First-principles data

- ordered Mg0.5Zn0.5 in No. 187, (0001) in-plane biaxial strain of +0.75%: PBEsol calculated band gap 0.00 eV [experimental value: unstrained Mg0.5Zn0.5 (oP4 (AuCd type), Pmma): band gap = 0 eV (a metal, no gap)]
- ordered Ge0.5Si2.5N4 in No. 82, (001) in-plane biaxial strain of +0.8%: GFN1-xTB (tight binding) calculated band gap 3.66 eV
- ordered Cd0.25Zn0.75O in No. 8, (001) in-plane biaxial strain of +2.4%: PBE0@PBE calculated band gap 2.60 eV [experimental value: Cd0.25Zn0.75O (alloy, P63mc): band gap = 2.46 eV (film, near-band-edge luminescence)]
- ordered ZrSe1.5S0.5 in No. 8, (100) biaxial strain, ε∥ = +1%, ε⊥ = 0: HSE06@PBE (remark: doubtful: the step to a band edge, which was taken from another method's bands, may not hold here) calculated band gap 1.04 eV
- Zr2VN3 in No. 187, in the Nb2VN3 lattice: PBEsol calculated band gap 0.00 eV
- Ca3In2N4 in No. 15: HSE06@PBE calculated band gap 1.78 eV
- ordered Sn0.5Si0.5Se2 in No. 5, (010) in-plane biaxial strain of -4.5%: HSE06@PBE calculated band gap 1.57 eV
- LiCrS2 in C2/m, +1.6% biaxial strain in the (001) plane, other dimensions held: r2SCAN calculated band gap 1.56 eV
- ordered CdI1.5Cl0.5 in No. 166, (0001) in-plane biaxial strain of -0.8%: HSE06@PBE calculated band gap 2.68 eV
- ordered Cd0.5Mg0.5S in No. 8: vdW-DF-cx calculated band gap 2.13 eV
- ordered In0.25Ga0.25Al0.5N in No. 156, +1% strain along the [1-100] axis, no transverse cell relaxation: HSE06@PBE calculated band gap 2.38 eV
- rhombohedral FeF3, (0001) in-plane biaxial strain of +3%: HSE03 calculated band gap 5.12 eV